Computed values

Q: What does HSE06 give for Ta3Ba4NaO12 (Im-3m)?
A: The a is 8.276 Å, the density is 7.658 g/cm³, the average nearest-neighbour interatomic distance is 2.168 Å, the minimum first-shell coordination distance d_min of O is 1.888 Å and the first-shell O bond distance (max.) is 2.069 Å.

Task: estimate the HSE06 result for HgCuAgSiS4 (I-4).
Answer: a 5.550 Å, c lattice constant 10.87 Å, density 5.239 g/cm³ and average nearest-neighbour interatomic distance 2.269 Å

Task: estimate the r2SCAN result for Cu3Sr (R-3m).
Answer: a 4.174 Å, c lattice constant 15.70 Å, density 5.849 g/cm³ and average nearest-neighbour interatomic distance 2.572 Å

Q: What does r2SCAN give for Mg2Au2Ga (Immm)?
A: The a is 4.259 Å, the c lattice constant is 7.872 Å, the density is 9.085 g/cm³, the average nearest-neighbour interatomic distance is 2.680 Å, the minimum first-shell coordination distance d_min of Mg is 2.833 Å and the first-shell Mg bond distance (max.) is 3.633 Å.

Task: estimate the r2SCAN result for TiMoGe2Si2 (F222).
Answer: a 4.755 Å, unit-cell edge length b 8.490 Å, c lattice constant 8.655 Å, density 6.563 g/cm³ and average nearest-neighbour interatomic distance 2.548 Å

Q: What does HSE06+D3 give for MoF6 (P-31m) (at 0.5 GPa)?
A: The a is 4.984 Å, the c lattice constant is 4.698 Å, the density is 3.449 g/cm³, the average nearest-neighbour interatomic distance is 1.821 Å, the minimum first-shell coordination distance d_min of Mo is 1.821 Å and the first-shell Mo bond distance (max.) is 1.821 Å.
As measured, MoF6 (orthorhombic, Pnma) at ambient pressure has a density of 3.519 g/cm³ (77.16 K).

Task: estimate the HSE06+D3 result for C24H15F6O8PS8 (P-1).
Answer: a 7.207 Å, unit-cell edge length b 10.20 Å, c lattice constant 10.88 Å, density 1.926 g/cm³ and average nearest-neighbour interatomic distance 1.312 Å
As measured, C24H15F6O8PS8 (P-1) has a = 7.248, b = 10.268, c = 10.859 Å (270 K, synchrotron X-ray diffraction, on the paper's own axes).

Q: What does r2SCAN give for Zr4HfN5 (I4/mmm) (under biaxial strain of -1.2% in the (001) plane)?
A: The a is 3.191 Å, the c lattice constant is 23.05 Å, the density is 8.680 g/cm³, the average nearest-neighbour interatomic distance is 2.252 Å, the minimum first-shell coordination distance d_min of N is 2.241 Å and the first-shell N bond distance (max.) is 2.335 Å.

Q: What does r2SCAN give for 15R-zinc sulphide (under biaxial strain of +3% in the (0001) plane)?
A: The a is 3.922 Å, the c lattice constant is 45.89 Å, the density is 3.971 g/cm³, the average nearest-neighbour interatomic distance is 2.343 Å, the minimum first-shell coordination distance d_min of S is 2.341 Å and the first-shell S bond distance (max.) is 2.376 Å.
In experiments on unstrained ZnS (15R, R3m), a = 3.82, c = 46.8 Å (hexagonal axes). In experiments on unstrained ZnS (β, hexagonal 6mm, P63mc), the density is 4.1 g/cm³ (single crystal).

Q: What does r2SCAN give for TiLaNO2 (Pmma)?
A: The a is 5.621 Å, the unit-cell edge length b is 3.855 Å, the c lattice constant is 5.682 Å, the density is 6.279 g/cm³ and the average nearest-neighbour interatomic distance is 2.082 Å.

Task: estimate the HSE06 result for Ga3AgAsPSe2 (P2) (atomic ordering with Pmm2 symmetry).
Answer: a 3.947 Å, unit-cell edge length b 11.94 Å, c lattice constant 3.951 Å, density 5.179 g/cm³ and average nearest-neighbour interatomic distance 2.444 Å

Task: estimate the PBEsol result for Co2FeTi2 (Immm).
Answer: a 3.874 Å, unit-cell edge length b 4.683 Å, c lattice constant 7.023 Å, density 7.025 g/cm³, average nearest-neighbour interatomic distance 2.316 Å and minimum first-shell coordination distance d_min of Fe 2.296 Å